Simulation summary

YInAlGaO6 in #146 ((0001) biaxial strain, ε∥ = +1%, ε⊥ = 0) was studied in GGA-PBEsol, where its CBM effective mass equals 0.31 m0.

TaNbC2 in P-6 was studied in GGA-PBEsol, where its density of electronic states g(E) within roughly 0.4 eV on either side of the Fermi level equals 0.522 states/eV per atom.

Within GGA-PBE, ZnTe in F-43m (+0.75% biaxial strain in the (001) plane) is found to have a mass density of 5.388 g/cm^3, an average nearest-neighbor distance of 2.683 Å, a shortest bond length from Te to its first coordination sphere of 2.683 Å, a first-shell Te bond distance (max.) of 2.683 Å and an out-of-plane strain normal to (001) of -0.798 %. Experimentally, unstrained ZnTe (F-43m) has a density of 5.636 g/cm³ (300 K).

Hf2ZrO6 in #164 (5 GPa) was studied in PET-MAD-S 1.6 (machine-learned potential), where its mean atomic volume equals 10.6 Å³/atom.

CoGa3 in #136 (+1% uniaxial deformation along [100]) was studied in PW91, where its density of electronic states g(E) within roughly 0.4 eV on either side of the Fermi level equals 0.399 states/eV per atom.

Li2AgAl3O6 in C2/m (-2.4% biaxial strain in the (001) plane, other dimensions held) was studied in PBE+D3(BJ) (remark: doubtful), where its mh* (harmonic average over directions) equals 4.618 m0.

RuCu3 in Fm-3m was studied in r2SCAN meta-GGA, where its E_f equals 0.30 eV atom⁻¹.

Within GGA-PBE, TaNbMoP3 in #156 ((0001) biaxial strain, ε∥ = +2%, ε⊥ = 0) is found to have a density of electronic states g(E) within roughly 0.2 eV on either side of the Fermi level of 0.385 states/eV per atom.

half-Heusler TaFeSb in F-43m was studied in MACE-MPA-0 (machine-learned potential), where its bulk elastic modulus equals 226 GPa.

Within GGA-PBE, yttrium orthoaluminate in #62 is found to have a lowest ω_opt(Γ) (< 0 if imaginary) of 123.2 cm-1, an ε∞ (isotropic average) of 4.113 and a directionally averaged long-wavelength refractive index of 2.028. As measured, it has an electronic permittivity of 3.625 (orthorhombic distorted perovskite (Pbnm), single crystal, along b, 300 K, spectroscopic ellipsometry) and a refractive index of 1.97 (mean index).

Within GGA-PBEsol, CuGaC2O6 in #148 is found to have a Hill shear modulus of 25.80 GPa, a Young's modulus E in the Hill approximation of 71.71 GPa, an elastic stiffness c11 of 231.9 GPa, an elastic stiffness c12 of 98.36 GPa and an elastic stiffness c13 of 65.58 GPa.

AuVO2 in #166 was studied in PET-OMAD-S (machine-learned potential), where its bulk elastic modulus equals 59 GPa.

Mo2SeTe3 in #156 (+2% strain along [11-20], no Poisson relaxation) was studied in PBE+D3(BJ), where its average nearest-neighbor distance equals 2.656 Å, its shortest bond length from Te to its first coordination sphere equals 2.704 Å and its first-shell Te bond distance (max.) equals 2.728 Å.

Within r2SCAN meta-GGA, GeInGaSe4 in #119 is found to have a DOS at EF of 0.268 states/eV per atom.

LaScAl2O6 in #121 was studied in GGA-PBEsol, where its E_f equals -3.29 eV atom⁻¹.

2H-SnS2 in P-3m1 (+1.5% shear strain between [11-20] and [0001]) was studied in GW (G0W0 from PBE), where its theoretical direct band gap equals 2.495 eV. In the lab, unstrained SnS2 (CdI2 type, P-3m1) shows a smallest direct gap of 2.88 eV (single crystal, forbidden direct transitions, optical absorption).